{"compound": "TiO2", "space_group": "Pnma", "method": "SCAN", "calculated direct gap E_g,dir [eV]": 3.788, "observed": "TiO2 (anatase, I41/amd): smallest direct gap 3.98 eV (experiment quoted from earlier work)"}
{"compound": "h-boron nitride", "space_group": "P63/mmc", "system": "-2% equibiaxial strain in (0001)", "method": "DFT (LDA)", "volume per atom [Å³/atom]": 8.2, "observed": "unstrained BN (P63/mmc): volume 9.04 Å³/atom (diffraction)"}